Simulation summary

PdCoFe₂ (P4/mmm) | PW91 | calculated band gap Eg: 0.00 eV
AlGaScN₃ (P3m1), in the unit cell of ScInAlN₃ | GW (G0W0 from PBE) | calculated band gap Eg: 2.30 eV
ordered Sn₀.₂₅Ge₀.₂₅Si₀.₅O₂ (C2), +2% axial strain in the [100] direction | LDA | calculated band gap Eg: 3.13 eV
InGa3Al2P6 (P-4m2) | PBE0@PBE | calculated band gap Eg: 2.75 eV
β-Si₃N₄ | GGA-PBEsol | calculated band gap Eg: 4.13 eV [experimental value: Si3N4 (amorphous): band gap 5.0 eV (approximate value)]
PbSnGe₂Se₄ (Pm), (001) in-plane biaxial strain of +0.75% | rVV10 | calculated band gap Eg: 0.54 eV
AuNaCs₂Cl₆ (I4/mmm), biaxially strained by +2.4% in the (110) plane, cell otherwise fixed | HSE06@PBE | calculated band gap Eg: 2.27 eV
Pb2ZrTiO6 (Amm2) | PBE0 | calculated band gap Eg: 4.01 eV
cubic Ag₂O (Pn3̄m), +0.8% axial strain in the [110] direction | HSE03 | calculated band gap Eg: 0.87 eV [experimental value: unstrained Ag2O (Pn-3m): band gap 1.2 eV (300 K)]
InTe, sheet | HSE | calculated band gap Eg: 2.04 eV
TiRu3O8 (C2/m), -2% uniaxial strain along [001] | r²SCAN+rVV10 | calculated band gap Eg: 0.00 eV
ilmenite-type MgSnO3 (R-3) | HSE06@PBE | calculated band gap Eg: 4.41 eV [experimental value: MgSnO3 (phase not stated): optical gap 3.38 eV (film, direct allowed, spray-deposited from 1:1 Mg:Sn solution, annealed at 500 C, Tauc plot)]
GaCuPt (F4̄3m) | GGA-PBEsol | calculated band gap Eg: 0.00 eV
ordered GaAs₀.₄Sb₀.₆ (R3m), (0001) in-plane biaxial strain of +1% | LDA | calculated band gap Eg: 0.00 eV
TaNbB2 (R-3m), on the lattice of TaWB2 | rSCAN | calculated band gap Eg: 0.00 eV
A15 PtV₃ (Pm3̄n), (110) in-plane biaxial strain of +3% | GGA-PBE | calculated band gap Eg: 0.00 eV [experimental value: unstrained PtV3 (A15, Pm-3n): band gap 0 eV (a metal, no gap)]
Ni3AgBi (P-6m2), on the lattice of Ni3InBi | AM05 | calculated band gap Eg: 0.00 eV
Re₂AuLiO₈ (I4̄) | GGA-PBEsol | calculated band gap Eg: 1.18 eV
TiTaCN (P4/mmm), shear strain of +3.6% between the [001] and [100] directions | r²SCAN | calculated band gap Eg: 0.00 eV
ZnBa₃P₂Se (P4/mmm) | HSE06@PBE | calculated band gap Eg: 0.96 eV
GeSn₂N₄ (P2₁/m), (001) in-plane biaxial strain of +1% | GGA-PBE | calculated band gap Eg: 0.30 eV
Co₃Ir (P6̄m2), (0001) in-plane biaxial strain of +1% | GGA-PBEsol | calculated band gap Eg: 0.00 eV
TaLaO₄ (P4̄m2) | SCAN | calculated band gap Eg: 2.35 eV
ordered In₀.₅Ga₀.₅N (Pmc2₁) | PBE+D3(BJ)+SOC | calculated band gap Eg: 0.43 eV [experimental value: In0.5Ga0.5N (alloy, wurtzite, P63mc): band gap 1.75 eV (film, 295 K, optical absorption)]